Q: What does DFT-PBEsol give for CuPt-ordered InGaP2 (space group R3m) (+3% biaxial strain in the (0001) plane)?
A: The out-of-plane strain normal to (0001) is -1.542 %.

Task: estimate the LAK result for indium mononitride (+1.5% biaxial strain in the (0001) plane, other dimensions held) (remark: doubtful: the gap is so narrow that the bands may be crossed or inverted).
Answer: calculated minimum direct band gap 0.133 eV
Experimentally, unstrained InN (P63mc) has a band gap of 0.7 eV (approximate).

Task: estimate the PET-MAD-S 1.6 (machine-learned potential) result for SrCaCd4Bi4 (space group P2/m) (+3% biaxial strain in the (001) plane).
Answer: strain-induced change in total energy 11.45 meV per atom and average of the two in-plane principal stresses (tension taken as positive) 1.838 GPa

Q: What does DFT-PBE give for YLuO3 (space group R-3c)?
A: The hole eff. mass (directional harmonic avg.) is 0.846 m₀.

Q: What does revPBE give for a sheet of SnSc2Te4?
A: The conduction band minimum below the vacuum level is 4.40 eV.

Q: What does r²SCAN+D3(BJ)-ATM give for titanium orthosilicate (space group P-421m) (on the lattice of GeSiO4)?
A: The incompressibility is 352 GPa.

Q: What does DFT-PBEsol give for CsInMo2O8 (space group P-3m1)?
A: The minimum optical phonon frequency ω_min at the Γ point (imaginary modes negative) is 18.46 cm⁻¹, the direction-averaged optical dielectric constant is 2.973, the long-wavelength refractive index n∞ averaged over polarisation directions is 1.724 and the Δn (ne − no) is -0.062.

Task: estimate the DFT-r2SCAN result for Nb2S5 (space group I4/mmm) (at 2 GPa).
Answer: a-axis lattice constant 6.465 Å, cell parameter along the c axis 11.05 Å, ρ_calc 2.489 g/cc, average nearest-neighbor distance ⟨dNN⟩ 2.303 Å and S-site bond length averaged over the 2 nearest neighbours 2.324 Å

Q: What does PET-OMAD-S (machine-learned potential) give for elemental iron (space group Fm-3m) (+0.8% biaxial strain in the (001) plane)?
A: The strain-induced change in total energy is 1.878 meV per atom and the average of the two in-plane principal stresses (tension taken as positive) is 3.828 GPa.

Task: estimate the MACE-MPA-0 (machine-learned potential) result for MgZnO2 (space group R-3m).
Answer: incompressibility 161 GPa

Q: What does PET-MAD-S 1.6 (machine-learned potential) give for CuCo2GaO4 (space group C2/m) (+1.6% biaxial strain in the (100) plane)?
A: The strain-induced change in total energy is 5.746 meV per atom and the average of the two in-plane principal stresses (tension taken as positive) is 5.492 GPa.

Task: estimate the DFT-PBEsol result for SrCaCd4P4 (space group C2/m).
Answer: hole eff. mass (directional harmonic avg.) 0.165 m₀, modulus of rigidity (Hill average) 37.27 GPa, Young's modulus (Voigt–Reuss–Hill average) 93.11 GPa, VRH Poisson's ratio 0.249 and polycrystalline longitudinal sound velocity 4.632 km/s

Q: What does DFT-PBE give for TaNb2TiCo8 (space group P3m1) (+1% uniaxial strain along [0001])?
A: The net magnetization is 0.32 μB/atom.

Q: What does DFT-PBEsol give for spinel cadmium aluminum sulfide?
A: The calculated minimum direct band gap is 2.519 eV.
In experiments on CdAl2S4 (tetragonal, I-4), the band gap is 4.2 eV (approximate).

Task: estimate the DFT (LDA) result for Sn2GeSeTe2 (space group P3m1) (-0.5% biaxial strain in the (0001) plane) (remark: doubtful: the gap is so narrow that the bands may be inverted).
Answer: CBM effective mass 0.12 m₀

Q: What does DFT (LDA) give for PbGeSe3 (space group Cm)?
A: The V/N is 26.4 Å³ per atom.

Q: What does DFT-PBEsol give for GaAlSb2 (space group P3m1)?
A: The formation energy from the elements is -0.11 eV per atom.

Task: estimate the DFT-PBEsol result for ZrO2 (space group P42/nmc) (+0.5% uniaxial strain along [001]).
Answer: V/N 11.1 Å³ per atom
Experimentally, unstrained ZrO2 (P42/nmc) has a volume of 11.13 Å³/atom (diffraction).

Q: What does DFT-PBE give for cobalt monoselenide (space group P63/mmc) (at 3 GPa)?
A: The electronic DOS in a window of about ±0.2 eV centered on the Fermi energy is 0.972 states/eV per atom and the Fermi velocity averaged over the Fermi surface is 3.428 10⁵ m/s.

Task: estimate the DFT-PBEsol result for La2ScAlO6 (space group I4/m) (+2% biaxial strain in the (001) plane).
Answer: CBM effective mass 0.72 m₀

Task: estimate the optB88-vdW result for Sc2AlGaO6 (space group Cm) (+2.4% biaxial strain in the (010) plane).
Answer: calculated band gap Eg 2.54 eV

Q: What does PBE+D4 give for cubic lanthanum aluminium oxide (-3% uniaxial strain along [110]) (remark: doubtful)?
A: The hole eff. mass (directional harmonic avg.) is 0.913 m₀.

Task: estimate the DFT-PBE result for LaAu3SiAl (space group P2/m) (-1.5% uniaxial strain along [100]).
Answer: V/N 20.0 Å³ per atom

Task: estimate the PET-OMat-S (machine-learned potential) result for Cs2MoNaF6 (space group Fm-3m) (+2.4% biaxial strain in the (111) plane, other dimensions held) (remark: without LO-TO splitting).
Answer: top zone-centre optical mode 458 cm⁻¹